According to PET-MAD-S 1.6 (machine-learned potential), LiAg2Cd (space group Fm-3m) (remark: without LO-TO splitting) has a highest optical phonon frequency at Γ of 295 cm^-1.
According to MACE-MPA-0 (machine-learned potential), MoRu (space group P-6m2) (-3.6% biaxial strain in the (0001) plane) (remark: without LO-TO splitting) has a highest optical phonon frequency at Γ of 155 cm^-1.
At the PET-OMat-S (machine-learned potential) level, BaMnSbBi (space group I4/mmm) (remark: without LO-TO splitting) shows a highest optical phonon frequency at Γ of 189 cm^-1.
At the PET-OMat-S (machine-learned potential) level, AuCu2 (space group Fd-3m) (on the lattice of MgCu2) (remark: without LO-TO splitting) shows a highest optical phonon frequency at Γ of 300 cm^-1.
In the lab, unstrained TiO2 (rutile, P42/mnm) shows a highest zone-centre phonon of 826 cm⁻¹ (B2g, highest Raman-active mode). At the r2SCAN meta-GGA level, rutile TiO2 (+1.5% biaxial strain in the (001) plane, other dimensions held) (remark: without LO-TO splitting) shows a highest optical phonon frequency at Γ of 774 cm^-1.
According to DFT (PBEsol), ordered In0.5Al0.5N (space group I-42d) (remark: without LO-TO splitting) has a highest optical phonon frequency at Γ of 696 cm^-1.
At the DFT (PBEsol) level, YScSi2O7 (space group C2) (+2% uniaxial strain along [100], other dimensions held) (remark: without LO-TO splitting) shows a highest optical phonon frequency at Γ of 1017 cm^-1.
According to MACE-MPA-0 (machine-learned potential), SnPbGe2 (space group P-4m2) (remark: without LO-TO splitting) has a highest optical phonon frequency at Γ of 175 cm^-1.
At the DFT (PBE) level, SbBP2 (space group P3m1) (remark: without LO-TO splitting) shows a highest optical phonon frequency at Γ of 623 cm^-1.
Measurements on BN (hexagonal, AA' stacking, P63/mmc) find a highest zone-centre phonon of 1366 cm⁻¹ (Raman spectroscopy). At the DFT (PBEsol) level, w-BN (space group P63mc) (remark: without LO-TO splitting) shows a highest optical phonon frequency at Γ of 1117 cm^-1.
According to SevenNet-l3i5 (machine-learned potential), Li2BiSbTe4 (space group Pmma) (remark: without LO-TO splitting) has a highest optical phonon frequency at Γ of 206 cm^-1.
As measured, Si0.5Ge0.5 (diamond-type random alloy, Fd-3m) has a highest zone-centre phonon of 490 cm⁻¹ (film, 300 K, Raman scattering). At the rVV10 level, zinc blende Si0.5Ge0.5 (remark: without LO-TO splitting) shows a highest optical phonon frequency at Γ of 398 cm^-1.